Simulation summary

- H2SeO4 in P212121: rev-vdW-DF2 volume 11.3 A^3/atom [observed: volume = 11.54 Å³/atom (diffraction)]
- hexagonal boron nitride, -1% biaxial strain in the (0001) plane: LDA m_e* 0.50 m_0